Computed values

| Crystal | Symmetry | Case | Method | Remark | Result | expt. |
|---|---|---|---|---|---|---|
| MoCoAl10 | R-3 | -1.5% uniaxial strain along [1-100] | MACE-MPA-0 (machine-learned potential) | - | volume per atom 15 Å³/atom | - |
| orthorhombic perovskite TiBaO$_3$ | - | - | rigid-ion Morse (force field) | doubtful | volume per atom 13 Å³/atom | volume = 12.85 Å³/atom (diffraction) |
| Al$_2$NiRu | P4/mmm | - | PBEsol | - | volume per atom 13 Å³/atom | - |
| ordered PbS$_{0.5}$Se$_{0.5}$ | Pmm2 | - | LDA | doubtful: the gap is so narrow that the bands may be crossed or inverted | theoretical minimum direct band gap 0.067 eV | PbS0.5Se0.5 (alloy, Fm-3m): band gap = 0.33 eV (300 K) |
| ordered Sc$_{0.5}$Al$_{0.5}$N | P4/mmm | - | PW91 | - | volume per atom 10 Å³/atom | - |
| Al$_5$GaP$_3$As$_3$ | P3m1 | - | PBEsol | - | theoretical E$_g$ 1.2 eV | - |
| SiO2 | Fd-3m | - | PBEsol | - | static dielectric constant 4 | SiO2 (amorphous, vitreous silica): static permittivity = 4 |
| WZrK$_2$O$_6$ | P4/mmm | pressurized to 6 GPa | PBE | - | volume per atom 13 Å³/atom | - |
| NiCoF$_4$ | P2$_1$/c | [010] axis strained uniaxially by -1.5% | PBEsol | - | longest Ni–neighbour distance in the first coordination sphere 1.999 angstrom; average transverse strain 0.619 % | - |
| WMoTe4 | Pmmn | +1.5% uniaxial strain along [001] | HSE06@PBE | - | theoretical minimum direct band gap 1.295 eV | - |
| Ni$_2$Pt$_4$Ge$_3$ | Amm2 | - | PET-OMat-S (machine-learned potential) | - | incompressibility 172 GPa | - |
| Na3SbS3 | R3c | - | HSE06@PBE | - | theoretical minimum direct band gap 3.470 eV | - |
| TiZrHfN$_3$ | P3m1 | +2.4% biaxial strain parallel to (0001), zero out-of-plane strain | PET-MAD-S 1.6 (machine-learned potential) | - | strain-induced change in total energy 18.95 meV atom⁻¹; mean in-plane stress (negative in compression) 10.77 GPa | - |
| FePtNi2 | Pmma | +3% biaxial strain in the (100) plane | PET-OMat-S (machine-learned potential) | - | strain-induced change in total energy 24.90 meV atom⁻¹; mean in-plane stress (negative in compression) 10.37 GPa | - |
| Ga$_2$InP$_3$ | I-4m2 | - | rVV10 | - | electron effective mass m* 0.08 m_e | - |
| TiPbO$_2$S | P4/mmm | - | r2SCAN | - | a 3.947 angstrom; cell length c 4.944 angstrom; density 6.880 g cm⁻³; ⟨d$_{NN}$⟩ 2.237 angstrom | - |